Calculated properties

[LDA] Ti3Co3GeSi2 (space group P-62m): lattice constant a = 5.917 Å, lattice constant c = 3.704 Å
[PBE] orthorhombic Mg₇SiN₆ (space group Ibam): lattice constant a = 5.490 Å, lattice constant b = 10.28 Å, lattice constant c = 11.49 Å, density = 2.891 g/cm³, mean distance to the nearest neighbour = 1.987 Å, mean distance from Si to its 4 nearest neighbours = 1.763 Å
[r2SCAN] trigonal ordered CdS₀.₇₅Se₀.₂₅ (space group P3m1): lattice constant a = 4.207 Å, lattice constant c = 13.69 Å
[PBE+D3(BJ)] trigonal ordered In₀.₂₅Ga₀.₇₅S (space group P3m1), Zn incorporated on the Ga sublattice (ZnGa) (site 2 of 3), substituted fraction x = 1/12: lattice constant a = 3.672 Å, lattice constant c = 15.42 Å, mean distance from the doped site to its 4 nearest neighbours = 2.363 Å, change in volume per atom = -0.878 %
[PBE] tetragonal ordered Mg₀.₈Cd₀.₂Ag (space group P4/mmm): lattice constant a = 3.363 Å, lattice constant c = 16.53 Å, density = 6.654 g/cm³, mean distance to the nearest neighbour = 2.884 Å, shortest distance between two atoms = 2.863 Å
[r2SCAN] tetragonal Sr₂ZnN₂ (space group I4/mmm): lattice constant a = 3.858 Å, lattice constant c = 12.81 Å; vs experiment: a = 3.857, c = 12.935 Å (diffraction)
[r2SCAN] CdZn7S8 (space group P3m1), Ag substituting for Cd, 1 in 4: lattice constant a = 3.832 Å, lattice constant c = 25.36 Å, mean distance from the doped site to its 4 nearest neighbours = 2.473 Å, change in volume per atom = -0.419 %
[PBEsol] FeB-type YNi (space group Pnma): lattice constant a = 7.045 Å, lattice constant b = 4.068 Å, lattice constant c = 5.395 Å, density = 6.341 g/cm³, mean distance to the nearest neighbour = 2.656 Å, shortest distance between two atoms = 2.478 Å; vs experiment: a = 7.156, b = 4.124, c = 5.515 Å (diffraction, on the paper's own axes)
[PBE] C40 tungsten disilicide: lattice constant a = 4.615 Å, lattice constant c = 6.645 Å, density = 9.757 g/cm³, mean distance to the nearest neighbour = 2.579 Å, shortest distance between two atoms = 2.572 Å; vs experiment: a = 4.614, c = 6.414 Å (CrSi2 type, hexagonal, 300 K), density 10.12 g/cm³ (CrSi2 type (C40), X-ray density)
[r2SCAN] tetragonal hafnium dihydride: lattice constant a = 3.456 Å, lattice constant c = 4.301 Å; vs experiment: a = 4.882 Å (tetragonal, 298 K, face-centred tetragonal cell)
[PBE] monoclinic GeSSe (space group Cc), Ga incorporated on the Ge sublattice (GaGe), dopant: Ga, 12.5%: lattice constant a = 8.233 Å, lattice constant b = 8.192 Å, lattice constant c = 6.180 Å, mean distance from the doped site to its 4 nearest neighbours = 2.386 Å, change in volume per atom = -2.012 %
[PBE] tetragonal PtGa₂ (space group I4/mmm), Zn incorporated on the Ga sublattice (ZnGa), 25% Zn doping, -0.8% biaxial strain in the (001) plane: lattice constant a = 4.215 Å, lattice constant c = 6.055 Å, mean distance from the doped site to its 4 nearest neighbours = 2.613 Å, change in volume per atom = -0.489 %
[r2SCAN] cubic barium fluoride, Pb incorporated on the Ba sublattice (PbBa), substituted fraction x = 1/8: lattice constant a = 6.153 Å, mean distance from the doped site to its 8 nearest neighbours = 2.606 Å, change in volume per atom = -1.638 %
[PBE] C15 HfFe₂, Cu incorporated on the Fe sublattice (CuFe), substituted fraction x = 1/16: lattice constant a = 6.989 Å, mean distance from the doped site to its 6 nearest neighbours = 2.506 Å, change in volume per atom = -0.140 %
[PBE] PtNiSi2 (space group Pmn21): lattice constant a = 3.514 Å, lattice constant b = 5.404 Å, lattice constant c = 5.849 Å
[r2SCAN] rhombohedral ordered Ge₀.₅Si₂.₅N₄ (space group R3̄m), O incorporated on the N sublattice (ON) (next to 4 Si), substituted fraction x = 1/16: lattice constant a = 5.537 Å, lattice constant c = 13.63 Å, mean distance from the doped site to its 4 nearest neighbours = 1.977 Å, change in volume per atom = 1.032 %